Computed values

- CdMg2Bi2 [P-3m1]: PET-OMat-S (machine-learned potential) elastic constant C44 11.52 GPa, Poisson's ratio (Hill average) 0.435, longitudinal speed of sound in a polycrystal 2.625 km/s, transverse speed of sound in a polycrystal 0.891 km/s, elastic Debye temperature 97.47 K
- CuAl3 [P4/mmm]: DFT (LDA) volume 14.2 Å³ per atom
- Ge2SiC [P-4m2], +2% biaxial strain in the (100) plane: PET-MAD-S 1.6 (machine-learned potential) energy relative to the unstrained cell 9.326 meV/atom, mean in-plane stress, positive in tension 4.436 GPa
- Rb2SrPbBr6 [P2_1/c], uniaxially strained by -2.4% along [100]: PET-OMat-S (machine-learned potential) energy relative to the unstrained cell 1.672 meV/atom, uniaxial stress, positive in tension -0.553 GPa
- IrCo2Ni [Pmm2]: DFT-PBE net magnetic moment 1.11 μB per atom
- ordered Sc0.5In0.5N [P3m1]: DFT-PBEsol density 5.274 g/cm³, mean distance to the nearest neighbour 2.111 Å, lattice constant a 3.535 Å, lattice constant c 5.463 Å, mean distance from the In site to its 4 nearest neighbours 2.157 Å
- ordered Hf0.5Zr0.5Se2, 2D form, under an in-plane biaxial strain of +2%: DFT-PBE ionization potential 5.77 eV
- PtAs2 [C2/c]: DFT (LDA) volume 19.2 Å³ per atom [observed: PtAs2 (Pa-3): volume = 17.71 Å³/atom (diffraction)]
- TmEr2Mn13B2 [Cmmm]: DFT-PBE lattice constant a 5.103 Å, lattice constant b 8.647 Å, lattice constant c 10.84 Å
- ScLaBiFeO6 [R3], +2.4% isotropic strain within the (0001) plane: DFT-PBEsol strain normal to the (0001) plane -2.422 %
- Ti3ReSe8 [P-6m2], P = 0.5 GPa: vdW-DF volume 24.1 Å³ per atom
- LuNiFeO4 [R3m]: PET-OMat-S (machine-learned potential) volume 12.3 Å³ per atom
- GdPt2AgZn2 [Imm2], -1.2% isotropic strain within the (001) plane: PET-OMat-S (machine-learned potential) volume 17.4 Å³ per atom
- MnFe2Ni9 [P4/mmm], +0.8% isotropic strain within the (001) plane: PET-OMat-S (machine-learned potential) volume 11.2 Å³ per atom
- PbCdS2 [R-3m]: HSE06@PBE computed band gap 1.38 eV
- YScAl2N4 [Pmm2], -3% uniaxial strain along [100]: DFT-PBEsol volume 10.5 Å³ per atom
- ScSbO3 [R-3]: MACE-MPA-0 (machine-learned potential) (remark: doubtful: it relaxed to a cell whose proportions differ from the given one's by over 8%) volume 15.3 Å³ per atom
- ordered Hf0.5Zr0.5N [P4/mmm]: revPBE volume 12.1 Å³ per atom
- CoPSe3 [R-3]: vdW-DF-cx (remark: doubtful: it includes the strain energy of another functional's geometry) formation energy -0.13 eV per atom
- CoNi3Si8 [Cmmm]: DFT-PBE density of states within about 0.4 eV of the Fermi level 0.192 states/eV per atom
- Sc3InO6 [Pc]: SevenNet-0+D3(BJ) (machine-learned potential) (remark: without LO-TO splitting) highest zone-center phonon frequency 621 cm⁻¹
- ZrO2 [Pca21], -1% biaxial strain in the (100) plane: mBJ hole mass (harmonic mean over directions) 2.181 m_e
- Rb2SnPbI6 [P4/mmm]: DFT-PBEsol elastic constant C44 3.26 GPa
- ordered Cs0.25K0.75Cl [R-3m], uniaxially strained by -2.4% along [11-20]: DFT-PBE hole mass (harmonic mean over directions) 1.874 m_e, energy relative to the unstrained cell 1.232 meV/atom, uniaxial stress, positive in tension -0.422 GPa
- ZrCl4 [P2/c], -1.2% isotropic strain within the (010) plane: PBE+D3(BJ) lowest optical phonon at the zone centre (negative if imaginary) 45.29 cm⁻¹, mean electronic relative permittivity 3.421, long-wavelength refractive index (mean over directions) 1.850
- zinc blende MnN: DFT-PBE (remark: doubtful: it includes the strain energy of another functional's geometry) formation energy -0.32 eV per atom
- ordered K0.5Na0.5I [R-3m]: PET-MAD-S 1.6 (machine-learned potential) (remark: without LO-TO splitting) highest zone-center phonon frequency 152 cm⁻¹
- IrSbS [Pmn2_1]: GW (G₀W₀@PBEsol) computed band gap 1.13 eV
- Ti3AlSi [Pm-3m]: PET-MAD-S 1.6 (machine-learned potential) volume 19.3 Å³ per atom
- WS3 [P6/mmm]: WC density of states within about 0.4 eV of the Fermi level 0.537 states/eV per atom
- Ni3Sn2Bi2 [Cm], uniaxially strained by +3% along [100]: PET-OMat-S (machine-learned potential) volume 20.0 Å³ per atom
- LaMnZn2 [P4/mmm], uniaxially strained by -2% along [100]: DFT (LDA) net magnetic moment 0.84 μB per atom